Computed values

## B1 TiC
PET-MAD-S 1.6 (machine-learned potential) results
volume: 10.3 Å^3/atom
measured: volume = 10.13 Å³/atom (diffraction)